Simulation summary

compound  space group  measured  theory  result
GeSi₈C₉  #119  -  r²SCAN+rVV10  D_calc 3.57 g cm⁻³; signed distance to the hull of all other phases (positive above) 40 meV atom⁻¹; cohesion energy 6.47 eV per atom
BeIn2SiO6  P21/c  -  DFT (r2SCAN)  net spin moment 0.0 μB per atom
La₁₇ScRuZn₁₇Si₁₈  #8  -  DFT (r2SCAN)  cell volume per atom 22 A^3/atom
Sc₂GeO₅  #62  Sc2GeO5 (C2/c): volume 12.69 Å³/atom (diffraction)  hybrid DFT (HSE06)  cell volume per atom 11 A^3/atom